Q: What does r²SCAN give for Ti₄PdSb (I422)?
A: The calculated band gap is 0.00 eV.

Task: estimate the DD-r2SCANH with spin-orbit coupling result for ZnIn2Te4 (I-4).
Answer: calculated band gap 1.64 eV
Experimentally, it has a band gap of 1.4 eV (indirect, photoconductivity).

Q: What does r2SCAN+rVV10 give for Cu3In3Te4I4 (P-4)?
A: The calculated band gap is 0.90 eV.

Task: estimate the r²SCAN result for SmTaO₄ (P2₁/c) (remark: 4f levels left out).
Answer: calculated band gap 4.20 eV
When SmTaO4 (C2/c) is measured, the optical gap is 3.68 eV (diffuse reflectance).

Q: What does DD-r2SCANH with spin-orbit coupling give for Rb₂Li₂HfSe₄ (C222)?
A: The calculated band gap is 4.54 eV.

Q: What does HSE06 give for NaAs₄O₆I (P6/mmm)?
A: The calculated band gap is 3.62 eV.

Task: estimate the G0W0 with spin-orbit coupling result for BaAgTeF (P4/nmm).
Answer: calculated band gap 2.60 eV

Q: What does r²SCAN give for Ba₃Mg₄Cu₁₁ (P-3m1)?
A: The calculated band gap is 0.00 eV.

Q: What does HSE06 give for Ta₂Ni₃Se₈ (Pbam)?
A: The calculated band gap is 0.85 eV.

Q: What does r2SCAN+rVV10 give for Sb2O2IBr (Cm)?
A: The calculated band gap is 2.19 eV.

Q: What does HSE06 give for Hg₂MoTe₂O₈ (C2/c)?
A: The calculated band gap is 4.04 eV.

Task: estimate the HSE06 result for CsSbCl6 (C2/c).
Answer: calculated band gap 3.41 eV

Task: estimate the r2SCANh result for LaGaH6 (R-3).
Answer: calculated band gap 2.52 eV

Task: estimate the HSE06 result for Li₂B₂S₅ (Cmcm).
Answer: calculated band gap 3.42 eV

Q: What does r²SCAN give for CaSn(BO3)2 (R-3)?
A: The calculated band gap is 4.73 eV.

Task: estimate the HSE06 result for Li₂Al₂Si₃O₁₀ (P3₁21).
Answer: calculated band gap 6.76 eV

Task: estimate the r²SCAN result for LaOsSi (P4/nmm).
Answer: calculated band gap 0.00 eV

Task: estimate the r²SCAN result for Sr₂N (R-3m).
Answer: calculated band gap 0.00 eV

Task: estimate the r²SCAN result for ReOs3 (P63/mmc).
Answer: calculated band gap 0.00 eV

Task: estimate the r2SCAN+rVV10 result for BaTiF₆ (R-3m).
Answer: calculated band gap 5.04 eV

Task: estimate the HSE06 result for LiMnSb (P4/nmm).
Answer: calculated band gap 1.25 eV

Task: estimate the HSE06 result for ordered LuOI₀.₅Br₀.₅ (P4/nmm).
Answer: calculated band gap 4.20 eV

Q: What does DD-r2SCANH with spin-orbit coupling give for Li₂CdSiO₄ (Pmn2₁)?
A: The calculated band gap is 6.36 eV.

Q: What does r²SCAN give for Li₅Mg₇Au₄ (P-43m)?
A: The calculated band gap is 0.00 eV.

Task: estimate the HSE06 result for NaTlBi₂S₄ (C2/m).
Answer: calculated band gap 1.03 eV

Task: estimate the DD-r2SCANH with spin-orbit coupling result for Pd₂OCl₂ (I4₁/amd).
Answer: calculated band gap 2.55 eV

Q: What does r²SCAN give for NbPd (P4/mmm)?
A: The calculated band gap is 0.00 eV.

Task: estimate the HSE06 result for LiCeBr₄F (I-4).
Answer: calculated band gap 2.22 eV

Task: estimate the DD-r2SCANH with spin-orbit coupling result for Cs2HfI6 (Fm-3m).
Answer: calculated band gap 3.71 eV

Task: estimate the TASK result for epsilon-VO(PO₄) (Cc).
Answer: calculated band gap 2.32 eV

Task: estimate the DD-r2SCANH with spin-orbit coupling result for Ba₂CdTeO₆ (Fm-3m).
Answer: calculated band gap 4.01 eV
In the lab, Ba2CdTeO6 (I4/m) shows a band gap of 3.3 eV (powder, diffuse reflectance).

Q: What does HSE06 give for Mg₃P₂ (P-3m1)?
A: The calculated band gap is 1.84 eV.
Experimentally, Mg3P2 (Ia-3) has a band gap of 1.6 eV (approximate value).